Calculated properties

When the Pt-Tl compound Pt₂Tl (P6/mmm, hexagonal) is calculated with PBEsol, the formation energy is 0.08 eV per atom.

We ran HSE06 on CdZnSi₂As₄ (I4̄, tetragonal) and found that its formation energy is -0.22 eV per atom.

When the Zr-Fe-Bi compound Zr₆FeBi₂ (P6̄2m, hexagonal) is calculated with PBEsol, the formation energy is -0.38 eV per atom.

When thallium titanium oxide (TlTi₂O₄) (Immm, orthorhombic) is calculated with r²SCAN+rVV10, the formation energy is -2.77 eV per atom.

We ran r2SCAN on calcium neodymium aluminum oxide (CaNdAlO₄) (I4mm, tetragonal) and found that its formation energy is -3.48 eV per atom.

We ran r2SCAN on calcium silver silicide (CaAg₂Si₂) (I4/mmm, tetragonal) and found that its formation energy is -0.30 eV per atom.

We ran r²SCAN+rVV10 on the Pd-Hg compound Pd₅Hg₃ (Cmmm, orthorhombic) and found that its formation energy is -0.24 eV per atom.

We ran r²SCAN+rVV10 on the Ca-Pd-Al compound CaPd₂Al₃ (P6/mmm, hexagonal) and found that its formation energy is -0.74 eV per atom.

When BaTeO3 (P21/m) is calculated with HSE06, the formation energy is -1.95 eV per atom.

When zirconium bismuth selenide (Zr₅Bi₃Se) (P6₃/mcm, hexagonal) is calculated with r2SCAN, the formation energy is -0.67 eV per atom.

When Li₂MgSiTe₄ (I4̄2m, tetragonal) is calculated with r²SCAN+rVV10, the formation energy is -0.72 eV per atom.

We ran r²SCAN+rVV10 on inverse perovskite Sc₃AlC and found that its formation energy is -0.70 eV per atom.

When the Ba-Pt compound BaPt (Pnma, orthorhombic) is calculated with r2SCAN, the formation energy is -0.84 eV per atom.

When Li₄Mg₂CS₂ (P3̄m1, trigonal) is calculated with r²SCAN+rVV10, the formation energy is -0.90 eV per atom.

Measurements on TlCuSe (P4/nmm) find a formation enthalpy of -81.37 kJ/mol (298 K, EMF of cells with a Cu+ solid electrolyte). We ran r2SCAN on thallium copper selenide (TlCuSe) (P4/nmm, tetragonal) and found that its formation energy is -0.30 eV per atom.

When cesium ruthenium iridium arsenide (CsRuIrAs₂) (P4₂/mmc, tetragonal) is calculated with r2SCAN, the formation energy is -0.58 eV per atom.